Calculated properties

Task: estimate the r2SCANh result for LiBeAlF6 (P312).
Answer: volume 8 Å³/atom

Task: estimate the vdW-DF-cx result for PtSnBr6Cl2 (P1).
Answer: volume 29 Å³/atom

Task: estimate the r2SCAN+rVV10 result for CuGaCl4 (P-42c).
Answer: volume 24 Å³/atom
Experimentally, it has a volume of 24.90 Å³/atom (288 K, diffraction).

Q: What does r2SCAN+U give for potassium manganate(VII) (Pnma) (no spin)?
A: The volume is 16 Å³/atom.
In experiments on KMnO4 (Pnma), the volume is 16.20 Å³/atom (diffraction).

Task: estimate the r2SCAN result for Sc3Pt4Sn2 (P-62m).
Answer: volume 19 Å³/atom

Task: estimate the r2SCAN result for NaPd2Tl (P6_3/mmc).
Answer: volume 20 Å³/atom

Q: What does PBE give for MoFe4Si3 (Im-3m)?
A: The volume is 11 Å³/atom.

Task: estimate the r2SCAN result for YAcO2Cl2 (Pmc2_1).
Answer: volume 20 Å³/atom

Q: What does r2SCAN give for BaGaRuO5 (C2/c)?
A: The volume is 14 Å³/atom.

Q: What does HSE06 give for Ca2La2N3I (R-3m)?
A: The volume is 21 Å³/atom.

Q: What does r2SCAN give for Mn3CoH5 (C2/c)?
A: The volume is 8 Å³/atom.

Task: estimate the r2SCAN result for EuIr2B (Fd-3m).
Answer: volume 17 Å³/atom

Task: estimate the r2SCAN+rVV10 result for Cs3Zr2Cl9 (R-3c).
Answer: volume 30 Å³/atom

Task: estimate the r2SCAN result for YCo2Ge2 (I4/mmm).
Answer: volume 16 Å³/atom

Task: estimate the r2SCAN result for CsSc2F7 (P4/mmm).
Answer: volume 18 Å³/atom

Task: estimate the r2SCAN result for Ta3WMoC4 (R3m).
Answer: volume 12 Å³/atom

Task: estimate the r2SCAN+rVV10 result for LiSrAgTe2 (P3m1).
Answer: volume 29 Å³/atom

Q: What does r2SCAN give for Ta7Os2Sn (R-3m)?
A: The volume is 17 Å³/atom.

Q: What does r2SCAN+rVV10 give for AlHSe (P2_1/c)?
A: The volume is 17 Å³/atom.

Q: What does r2SCAN give for Mn3Ir4 (Cmcm)?
A: The volume is 14 Å³/atom.

Q: What does r2SCAN give for Cu6Zn3As4S12 (R3)?
A: The volume is 19 Å³/atom.

Task: estimate the r2SCAN+U result for Ba2CoSi2O7 (P-421m).
Answer: volume 15 Å³/atom
Experiment gives it a volume of 14.85 Å³/atom (293 K, diffraction).

Q: What does r2SCAN+U+rVV10 give for Co3CrI8 (C2/m)?
A: The volume is 32 Å³/atom.

Q: What does LDA give for BiHgS2Cl (C2/m)?
A: The volume is 25 Å³/atom.

Q: What does r2SCAN give for ZnHf3P2N8 (R-3m)?
A: The volume is 11 Å³/atom.

Q: What does r2SCAN+rVV10 give for iodosyl sulfate (C2/c)?
A: The volume is 16 Å³/atom.

Task: estimate the r2SCAN+U+rVV10 result for CrBrCl2 (C2/m).
Answer: volume 24 Å³/atom

Q: What does r2SCAN give for Ba4Fe4O11 (Amm2)?
A: The volume is 14 Å³/atom.

Task: estimate the r2SCAN+rVV10 result for CsVI3 (P6_3/mmc).
Answer: volume 38 Å³/atom
Experimentally, it has a volume of 38.72 Å³/atom (diffraction).

Q: What does r2SCAN give for BaIr2P2 (I4/mmm)?
A: The volume is 20 Å³/atom.
Experiment gives it a volume of 19.58 Å³/atom (diffraction).

Task: estimate the r2SCAN+rVV10 result for NaNi4Sn2 (I4/mcm).
Answer: volume 16 Å³/atom

Q: What does r2SCANh give for OII-titania?
A: The volume is 8 Å³/atom.
In experiments on TiO2 (P42/mnm), the volume is 10.39 Å³/atom (300 K, diffraction).